compound	space group	system	method	remark	result	observed
Zn₂Nb	Fd-3m	-	PBE	-	density of states N(E) averaged over approximately EF ± 0.2 eV 0.418 states/eV per atom; Voigt–Reuss–Hill shear modulus 104.2 GPa; E_VRH 256.2 GPa; elastic constant C11 308.5 GPa; elastic constant C12 81.87 GPa; elastic constant C44 98.59 GPa	-
hcp Cd	P6₃/mmc	-	PET-OMAD-S (machine-learned potential)	-	V/N 21.0 Å3/atom	volume 21.59 Å³/atom (diffraction)
Li3P	Fm-3m	-	PBEsol	-	effective mass of electrons 0.45 m0	-
wurtzite ZnS	P6₃mc	+2.4% uniaxial strain along [0001]	LDA	-	V/N 19.2 Å3/atom	unstrained ZnS (P63mc): volume 19.81 Å³/atom (diffraction)
LaIrSi3	I4mm	-	PBE	-	density of states N(E) averaged over approximately EF ± 0.2 eV 0.331 states/eV per atom	-
Si₃NbN₄	Pm-3m	-	PBE	-	V/N 10.1 Å3/atom	-
zinc-blende BeS	F-43m	at 12 GPa	LDA	-	theoretical smallest direct gap 5.454 eV	-
rhombohedral Al₄C₃	-	at 5 GPa	PET-OMAD-S (machine-learned potential)	without LO-TO splitting	highest optical phonon frequency at Γ 873 1/cm	Al4C3 (R-3m) at ambient pressure: highest zone-centre phonon 864.4 cm⁻¹ (powder, Raman)
Ta2NbN3	R32	+2.4% biaxial strain in the (0001) plane	MACE-MPA-0 (machine-learned potential)	-	strain energy 31.06 meV atom⁻¹; average in-plane stress (tensile positive) 18.53 GPa	-
ordered Mg₀.₅Zn₀.₅Se	P3m1	-0.5% biaxial strain in the (0001) plane	LDA	-	hole effective mass (harmonic mean over directions) 0.329 m0; strain energy 0.423 meV atom⁻¹; average in-plane stress (tensile positive) -0.530 GPa	-
CuAu-type In₀.₅Ga₀.₅P	-	+2% biaxial strain in the (001) plane	PBEsol	-	theoretical bandgap energy 0.81 eV	unstrained In0.5Ga0.5P (phase not stated): band gap 1.86 eV (lattice-matched to GaAs; varies with ordering)
CdGeN2	R-3m	-	LDA	doubtful	static relative permittivity 44.3	-
TiSiO4	F-43m	-	LDA	-	incompressibility 122 GPa	-
InNaSe₂	R-3m	+3.6% biaxial strain in the (0001) plane	PBE	-	theoretical smallest direct gap 0.984 eV	-
AuCs	Pm-3m	-	r2SCAN	-	incompressibility 14 GPa	-
PbCaLi₂O₄	I-42m	on the lattice of Li2CaGeO4	PBEsol	-	average distance from each atom to its closest neighbor 1.946 Å; ⟨d⟩ from the Pb site to its 4 NNs 2.047 Å	-